DFT results

formula; symmetry; experiment; method; formation energy [eV per atom]
B2 IrAl; Pm-3m; formation enthalpy -0.9613 eV/atom (powder, direct synthesis calorimetry); r2SCAN+rVV10; -1.02
hexagonal P4O10; R3c; formation enthalpy -2984 kJ/mol (hexagonal, 298 K); RPBE; -1.81
LiAlO2; P41212; formation enthalpy -1190 kJ/mol (298 K, Kubaschewski's thermochemical tables); revPBE; -2.59
stannite Cu2ZnSnSe4; -; Cu2ZnSnSe4 (I-4): formation enthalpy -391.91 kJ/mol (298 K, calorimetry from elements); BLYP; -0.42
Sr2CuO2Cl2; I4/mmm; -; HSEsol; -2.29
Sr2YTaO6; P21/c; -; revPBE+D3; -3.19
CdI2-type CoI2; -; formation enthalpy -86 kJ/mol (298 K); r2SCAN+U+rVV10; -0.28
Ni3S4; Fd-3m; formation enthalpy -301.2 kJ/mol (298 K); PET-OMat (a learned potential that was trained on PBE), at its own relaxed structure and not DFT's; -0.38
Cs2CdGe3S8; P212121; -; DFT-HSE06; -0.79
NbI5; P-1; NbI5 (phase not stated): formation enthalpy -268.6 kJ/mol (298 K); r2SCAN, corrected for spin-orbit coupling; -0.54
α-SnSe; Pnma; formation enthalpy -88.7 kJ/mol (298.15 K); rVV10; -0.47
rock-salt TiC; -; formation enthalpy -184.1 kJ/mol, or -0.954 eV/atom (298.15 K, oxygen bomb calorimetry); MACE-MPA-0 (a learned potential that was trained on PBE), at its own relaxed structure and not DFT's; -0.81
rock-salt CsF; Fm-3m; formation enthalpy -530.8 kJ/mol (B1, 298 K); r2SCAN+D3; -2.90
Ru3Sn7; Im-3m; -; OFR2; -0.19
Na2SiO3; Cmc21; formation enthalpy -1518 kJ/mol (orthorhombic, 298 K); rVV10; -2.47
1T-TiS2; P-3m1; formation enthalpy -407.1 kJ/mol (hexagonal, 298 K); DFT-r2SCAN; -1.50
rhombohedral BiFeO3; R3c; -; HSEsol; -1.48
cubic perovskite KMnF3; Pm-3m; -; DFT-r2SCAN; -3.00
Mn3Ta2O8; I41/a; -; r2SCAN+rVV10, corrected for spin-orbit coupling; -2.62
B2 ScAg; -; formation enthalpy -52.5 kJ/mol; optB86b-vdW; -0.31
B3 BeS; -; formation enthalpy -233.9 kJ/mol (298 K); DFT-PBE; -1.06
Ba3Er2P4S16; Pbcn; -; revTPSS; -1.25
Ba3Bi2TeO9; P-3c1; -; revPBE; -1.75
LuCo3; R-3m; -; RPBE; -0.20
cubic Y2O3; Ia-3; formation enthalpy -1907 kJ/mol (298 K); r2SCAN0; -3.92
marcasite-type RuP2; Pnnm; -; DFT-PBEsol; -0.70
hexagonal perovskite Ba5Nb4O15; -; -; MS2; -3.04
EuOs4Sb12; Im-3; -; LAK; -0.14
chalcopyrite CuGaTe2; -; formation enthalpy -168.2 kJ/mol, or -0.4358 eV/atom; vdW-DF2; -0.31
Rb4Ge(P2Se6)2; Pca21; -; DFT-PBE; -0.56
C15 HfCo2; Fd-3m; formation enthalpy -118 kJ/mol (by direct synthesis calorimetry); r2SCAN+rVV10; -0.28
SbSeI; Pnma; formation enthalpy -77.31 kJ/mol, or -0.2671 eV/atom (powder, 298 K, electromotive force); DFT-PBEsol; -0.32